Task: estimate the r2SCAN result for Al2SbP (R3m).
Answer: formation energy -0.4 eV/atom

Task: estimate the HSE06 result for Lu2Si2O7 (C2/m).
Answer: computed least direct gap 6.54 eV
In the lab, it shows an optical gap of 7.15 eV (10 K, exciton peak in synchrotron VUV luminescence excitation).

Task: estimate the Boltzmann equation in r²SCAN+U, with Sr's mass set to 40 result for orthorhombic V2SrO5 (Pmmn, No. 59) (temperature: 300, mass of: Sr, mass: 40.0) (remark: without scattering by spins).
Answer: mean lattice thermal conductivity at 300 K by the Boltzmann equation in r2SCAN+U, with one element's mass changed 8.26 W/(m K), lattice thermal conductivity in its best direction at 300 K by the Boltzmann equation in r2SCAN+U, with one element's mass changed 11.84 W/(m K), lattice thermal conductivity in its worst direction at 300 K by the Boltzmann equation in r2SCAN+U, with one element's mass changed 4.66 W/(m K), ratio of the best direction's lattice thermal conductivity to the worst's at 300 K by the Boltzmann equation in r2SCAN+U, with one element's mass changed 2.54, mean lattice thermal conductivity with one isotope of each element at 300 K by the Boltzmann equation in r2SCAN+U, with one element's mass changed 8.29 W/(m K) and lattice thermal conductivity along a at 300 K by the Boltzmann equation in r2SCAN+U, with one element's mass changed 11.84 W/(m K)

Task: estimate the Kwant, on bands from HSE06 with spin-orbit coupling result for tetragonal ZnCa2N2 (I4/mmm, No. 139) (remark: or less, for an indirect gap, without phonons).
Answer: tunnelling current at a reverse bias of 0.3 V -6 log₁₀ of A/cm²

Q: What does Boltzmann transport at a constant relaxation time (r²SCAN's bands fitted to HSE06's, with spin-orbit coupling) give for ilmenite-type CuVO3 (R-3) (temperature: 300, bands: hse06, doping: 19)?
A: The Seebeck coefficient with 10¹⁹ electrons per cm³ at 300 K from the bands alone is -544 μV/K, the conductivity mass with 10¹⁹ electrons per cm³ at 300 K is 2.26 mₑ, the complexity factor with 10¹⁹ electrons per cm³ at 300 K is 5.3, the peak power factor with electrons at 300 K for 10 fs is 29.7 μW/(cm K²), the peak power factor with electrons at 300 K for 10 fs along the best axis is 38.1 μW/(cm K²) and the ratio of the best axis's peak power factor with electrons at 300 K to the worst axis's at that doping is 3.0.

Q: What does r2SCAN give for triclinic Ca2Li2Si5O13 (P-1, No. 2)?
A: The formation energy is -3.1 eV/atom.

Task: estimate the HSE06 result for orthorhombic Ni3Nb2Se8 (Pbam, No. 55).
Answer: computed band gap 0.6 eV

Q: What does phonons at Γ and the response to a field (r²SCAN+rVV10) give for BaCuScTe3 (Cmcm)?
A: The static permittivity, as AMSET was given it is 19.3 and the polar phonon's effective energy is 21 meV.

Task: estimate the r2SCAN result for orthorhombic Co5CrTi6(100) (Cmmm, No. 65).
Answer: surface energy 2.3 J/m2

Q: What does r²SCAN, Reuss's bound at 300 K give for Be2SnSiP4 (I-4)?
A: The Reuss bulk modulus at 300 K by r2SCAN is 85.5 GPa.

Q: What does PBEsol, with HSE06's band energies give for tetragonal SnGe2O6 (P42/mnm, No. 136) (carriers: electrons)?
A: The electron mobility from full matrix elements, along the best axis is 500 cm²/(V s), the electron mobility in the basal plane, where the crystal is tetragonal, trigonal or hexagonal is 350 cm²/(V s), the electron mobility along c, where the crystal is tetragonal, trigonal or hexagonal is 500 cm²/(V s), the weighted electron mobility, the mobility times the density-of-states mass to the power 3/2 is 51 cm²/(V s), the momentum relaxation time of electrons is 59 fs and the size of the Seebeck coefficient with 10¹⁸ electrons per cm³, by that model is 270 μV/K.

Q: What does r2SCAN give for cubic InWTi2 (Fm-3m, No. 225)?
A: The volume is 17 Å³/atom.